Computed values

PBEsol+D3(BJ) run on beta-Mg3As2 in P-3m1 finished: theoretical largest energy gap near the Fermi level = 0.855 eV, theoretical occupied-unoccupied gap = 0.855 eV; vs observed: Mg3As2 (cubic, Ia-3): band gap = 2.6 eV
PBEsol+D3(BJ) run on GeSiO4 in #4, neutral v_Si, periodic cell with 24 atoms finished: theoretical largest energy gap near the Fermi level = 1.808 eV, theoretical occupied-unoccupied gap = 1.063 eV
DFT-LDA run on BiSbSe2Te, 2D sheet finished: theoretical largest energy gap near the Fermi level = 0.757 eV, theoretical occupied-unoccupied gap = 0.757 eV
DFT-LDA run on MgZnSe2 in #160 finished: theoretical largest energy gap near the Fermi level = 1.582 eV, theoretical occupied-unoccupied gap = 1.582 eV
GLLB-SC run on tungsten(IV) selenide, 2D sheet finished: theoretical largest energy gap near the Fermi level = 2.288 eV, theoretical occupied-unoccupied gap = 2.288 eV
r2SCAN+D3(BJ) run on indium(II) telluride in #194 finished: theoretical largest energy gap near the Fermi level = 0.758 eV, theoretical occupied-unoccupied gap = 0.758 eV; vs observed: InTe (P63/mmc): band gap = 2.1 eV (film, 1 layer, scanning tunnelling spectroscopy)
PBE0@PBE run on Hf2ZrSnO8 in #42, neutral v_O (3-fold site), periodic cell with 24 atoms (remark: doubtful: a label or description may not fit the structure that was computed) finished: theoretical largest energy gap near the Fermi level = 4.616 eV, theoretical occupied-unoccupied gap = 4.616 eV
mBJ run on In2AlAs2Sb in #44, Te_As (next to 2 Al and 2 In), 25% Te substitution finished: theoretical largest energy gap near the Fermi level = 0.615 eV, theoretical occupied-unoccupied gap = 0.000 eV
r2SCANh run on Cu2GaAlO4 in #164, Cd_Cu, -3% biaxial strain in the (0001) plane, 1/8 doping finished: theoretical largest energy gap near the Fermi level = 1.208 eV, theoretical occupied-unoccupied gap = 0.355 eV, net magnetic moment of the simulation cell (spin only) = 0.994 μB, maximum atom-resolved spin moment = 0.186 μB; vs observed: undoped CuAl0.5Ga0.5O2 (alloy, R-3m): band gap = 2.84 eV (optical absorption)
HSE06@PBE run on HfZrGe2O8 in I-4, neutral Ge vacancy (site 2 of 2), 24-atom cell finished: theoretical largest energy gap near the Fermi level = 3.287 eV, theoretical occupied-unoccupied gap = 2.208 eV, net magnetic moment of the simulation cell (spin only) = 4 μB, maximum atom-resolved spin moment = 0.452 μB
hybrid DFT (HSE06) run on Zn2SnGeN4 in #7, C_N (site 3 of 4), 12.5% C substitution finished: theoretical largest energy gap near the Fermi level = 0.689 eV, theoretical occupied-unoccupied gap = 0.600 eV, net magnetic moment of the simulation cell (spin only) = 0.999 μB, maximum atom-resolved spin moment = 0.321 μB
PBE0 run on W4S7Se in P3m1 finished: theoretical largest energy gap near the Fermi level = 1.953 eV, theoretical occupied-unoccupied gap = 1.953 eV
PBE0@PBE run on Ga5AlN6 in #156 finished: theoretical largest energy gap near the Fermi level = 3.921 eV, theoretical occupied-unoccupied gap = 3.921 eV
PBE+D3(BJ) run on sulphur in #152, neutral F_i, periodic cell with 24 atoms finished: theoretical largest energy gap near the Fermi level = 1.708 eV, theoretical occupied-unoccupied gap = 0.000 eV; vs observed: undoped S (Fddd): band gap = 2.65 eV (direct)
r2SCANh run on Bi2S3 in R-3m, Sb substituting for S (3-fold site), 4.76% Sb finished: theoretical largest energy gap near the Fermi level = 0.662 eV, theoretical occupied-unoccupied gap = 0.000 eV; vs observed: undoped Bi2S3 (orthorhombic, Pnma): band gap = 1.3 eV
PBE0@PBE run on tantalum(V) oxide in #12, P_O (site 1 of 3), 5% P substitution (remark: doubtful) finished: theoretical largest energy gap near the Fermi level = 2.196 eV; vs observed: undoped Ta2O5 (phase not stated): band gap = 3.9 eV